crystal  symmetry  case  functional  remark  result  expt.
O4 Si1 Sn1  P-42₁m, no. 113  -  HSE06@PBE  -  calculated band-gap energy 3.58 eV  -
Al2 B2 P1 Sb3  P-6m2, no. 187  -  PBE+D3(BJ)  -  mean density of states in a window of roughly ±0.2 eV centred on EF 0.403 states/eV per atom  -
Al2 As3 Ga1  P3m1, no. 156  (11-20) biaxial strain, ε = +2%  r2SCAN meta-GGA  -  average volume per atom 23.5 Å3/atom  -
Mn1 O1 Sr1 Te1  Cmcm, no. 63  -  HSEsol  -  max. atomic spin moment ms 3.603 μB  -
S4 W1 Zr1  P-3m1, no. 164  -  r2SCAN meta-GGA  doubtful: it includes the strain energy of another functional's geometry  formation energy from the elements -1.16 eV/atom  -
PbSnTe2  R-3m  -  CHGNet 0.3.0 (machine-learned potential)  -  average volume per atom 34.1 Å3/atom  -
Co3 Pd3 Pt2  P4mm, no. 99  -  PET-OMat-S (machine-learned potential)  -  softest optical mode frequency at q = 0 (negative if unstable) 77.20 1/cm  -
Ga2AlPAs2  P3m1  -0.75% biaxial strain in the (11-20) plane  SCAN  -  average volume per atom 21.7 Å3/atom  -
Hg4S2TeSe  P-4m2  +2.4% biaxial strain in the (110) plane  Stillinger-Weber (force field)  -  average volume per atom 28.3 Å3/atom  -
InTe  P63/mmc  -1.2% biaxial strain in the (0001) plane  PET-MAD-S 1.6+D3(BJ) (machine-learned potential)  -  softest optical mode frequency at q = 0 (negative if unstable) 16.25 1/cm  -
Cd3 Cu1 O6 Sn2  P4mm, no. 99  -  rVV10  -  average volume per atom 16.0 Å3/atom  -
Al3 As1 Ga1 P3  R3m, no. 160  -  GGA-PBEsol  -  lattice constant a 3.899 Å; c-axis length 38.22 Å; ρ_calc 3.153 g/cm^3; avg. NN distance rNN 2.374 Å; shortest P–neighbor distance in the first coordination shell 2.363 Å; largest P–ligand distance in the first coordination shell 2.379 Å  -
alpha-gallium phosphate  P3₁21, no. 152  (0001) biaxial strain, ε = +0.75%  SevenNet-0+D3(BJ) (machine-learned potential)  -  E(ε) − E(0) 0.311 meV per atom; average in-plane normal stress (+ tensile, − compressive) 0.503 GPa  -
FeS  P63/mmc  -  GGA-PBE  -  mean density of states in a window of roughly ±0.2 eV centred on EF 1.037 states/eV per atom; average Fermi velocity 2.531 10⁵ m/s; spin polarization P close to the Fermi level -15.07 %  -
Al1 N2 Y1  P3m1, no. 156  -  GGA-PBE  -  calculated band-gap energy 1.82 eV  -
K1 Mn8 O13  R-3, no. 148  -  PBE+U  -  total magnetic moment per atom 1.41 Bohr magnetons per atom  -
Al1 Sn3  P4/mmm, no. 123  -  GGA-PBE  doubtful: the cell's symmetry or starting geometry may have kept it from a lower structure  average volume per atom 25.2 Å3/atom  -
B4 Hf3 Ti1  Cmmm, no. 65  -  AM05  -  mean density of states in a window of roughly ±0.2 eV centred on EF 0.534 states/eV per atom  -
BaSnNb2O6  P4/mmm  on the lattice of PbSnNb2O6  PW91  -  mean density of states in a window of roughly ±0.2 eV centred on EF 0.302 states/eV per atom  -
C3 N1 Ti2 W2  Fmm2, no. 42  -  r2SCAN meta-GGA  -  total magnetic moment per atom 0.19 Bohr magnetons per atom  -
nickel selenide (NiSe)  P4₂/mmc, no. 131  -  GGA-PBEsol  -  B0 93 GPa  -
C1 Si6 Sn1  R3m, no. 160  (0001) biaxial strain, ε = +0.5%  GGA-PBE  -  mean density of states in a window of roughly ±0.2 eV centred on EF 0.086 states/eV per atom; E(ε) − E(0) 0.590 meV per atom; average in-plane normal stress (+ tensile, − compressive) 1.030 GPa  -
hcp Ni  P63/mmc  -  r2SCAN meta-GGA  -  mean density of states in a window of roughly ±0.2 eV centred on EF 1.508 states/eV per atom; average Fermi velocity 2.573 10⁵ m/s; spin polarization P close to the Fermi level -81.25 %; max. atomic spin moment ms 0.746 μB; energy relative to fcc 43.01 meV per atom  Ni (Fm-3m): ordered moment 0.62 μB (for Ni, neutron scattering)
As1 Ca4 K1 O3  P-6m2, no. 187  -  MACE-MPA-0 (machine-learned potential)  -  Hill-averaged shear modulus GH 15.92 GPa; VRH Young's modulus 42.06 GPa; elastic tensor component C11 88.87 GPa; elastic tensor component C12 58.67 GPa; elastic tensor component C13 15.27 GPa; elastic tensor component C33 42.86 GPa  -